Computed values

With GGA-PBEsol, we obtain for TiCu2O4 (space group Fd-3m) an atomic volume of 10.4 Å^3/atom. With HSE, we obtain for Nb2PbS6 (space group P-31m) an atomic volume of 24.1 Å^3/atom. Measurements on NbO2 (I41/a) find a volume of 11.59 Å³/atom (diffraction). With DFT-LDA, we obtain for α-NbO2 (space group I41/a) an atomic volume of 11.7 Å^3/atom. Calculations on scheelite-type BaWO4 (space group I41/a) (-2% biaxial strain in the (100) plane) with GGA-PBEsol yield an atomic volume of 16.3 Å^3/atom. With GGA-PBEsol, we obtain for Ru2PtAl3 (space group P4/mmm) an atomic volume of 13.5 Å^3/atom. Calculations on Sn3Ge2Pb7 (space group P3m1) with GGA-PBEsol yield an atomic volume of 36.4 Å^3/atom. Calculations on ZnSnCl6 (space group R-3) with HSE yield an atomic volume of 23.6 Å^3/atom. In experiments on SnPt (P63/mmc), the volume is 19.91 Å³/atom (diffraction). Calculations on hexagonal SnPt with r²SCAN yield an atomic volume of 20.3 Å^3/atom. With r²SCAN, we obtain for Ca2LaInSi (space group I4mm) an atomic volume of 29.7 Å^3/atom. Calculations on Bi2InAu2 (space group P63/mmc) (at 8 GPa) with PET-OMat-S (machine-learned potential) yield an atomic volume of 24.5 Å^3/atom. With BEEF-vdW, we obtain for NiPd4 (space group R-3m) (NM calculation) an atomic volume of 14.9 Å^3/atom. With GGA-PBEsol, we obtain for BiMg4Se2Cl (space group I4/mmm) an atomic volume of 22.1 Å^3/atom. With MACE-MPA-0 (machine-learned potential), we obtain for Cu8CoTi7 (space group Pmm2) (+3% uniaxial strain parallel to [001]) an atomic volume of 14.2 Å^3/atom. Calculations on Zn3V2O8 (space group R-3m) (-2% biaxial strain in the (0001) plane) with r²SCAN yield an atomic volume of 10.8 Å^3/atom. Calculations on Be3Ba3As2PH3 (space group R3) with PET-OMAD-S (machine-learned potential) yield an atomic volume of 17.5 Å^3/atom. With PET-MAD-S 1.6 (machine-learned potential), we obtain for Sn4CdTe5 (space group I4/mmm) an atomic volume of 31.6 Å^3/atom. With GGA-PBEsol, we obtain for Y4GeAsSe2 (space group P2/m) an atomic volume of 23.8 Å^3/atom. Calculations on GaKSiS4 (space group I-4) with GGA-PBEsol yield an atomic volume of 24.6 Å^3/atom. With r²SCAN, we obtain for X2-Sc2SiO5 (space group C2/c) (+0.75% biaxial strain in the (001) plane) an atomic volume of 11.9 Å^3/atom. Calculations on Na4SO5 (space group I4) with MACE-MPA-0 (machine-learned potential) yield an atomic volume of 12.5 Å^3/atom. Calculations on SnCu6 (space group R-3m) (+1.5% isotropic strain within the (10-10) plane) with GGA-PBEsol yield an atomic volume of 12.9 Å^3/atom. With r²SCAN, we obtain for Ni6Ir (space group R-3m) an atomic volume of 11.4 Å^3/atom. Calculations on Fe17La2 (space group R-3m) with MACE-MPA-0 (machine-learned potential) yield an atomic volume of 14.3 Å^3/atom. With r²SCAN, we obtain for Ni3N (space group P6322) (+3% biaxial strain in the (10-10) plane) an atomic volume of 9.9 Å^3/atom. With DFT-LDA, we obtain for 1T-VSeS an atomic volume of 16.7 Å^3/atom. Calculations on Cu4AgPt3 (space group Pmm2) (-1% uniaxial strain parallel to [010]) with r²SCAN yield an atomic volume of 13.7 Å^3/atom. With r²SCAN, we obtain for Zr3CN2 (space group P63/mmc) an atomic volume of 12.4 Å^3/atom. With r²SCAN, we obtain for LaSr3Se4 (space group Cmmm) an atomic volume of 30.0 Å^3/atom. As measured, unstrained SiO2 (P3121) has a volume of 12.58 Å³/atom (diffraction). With r²SCAN, we obtain for SiO2 (space group P212121) (+1% isotropic strain within the (010) plane) an atomic volume of 14.7 Å^3/atom. With GGA-PBEsol, we obtain for AuAg3La2 (space group Pmm2) an atomic volume of 23.4 Å^3/atom. Calculations on Ta2Ru4NiPt (space group P4/mmm) with GGA-PBEsol yield an atomic volume of 14.1 Å^3/atom. With r²SCAN, we obtain for Tl2AsBi (space group I-42d) (-1.2% isotropic strain within the (110) plane) an atomic volume of 35.1 Å^3/atom.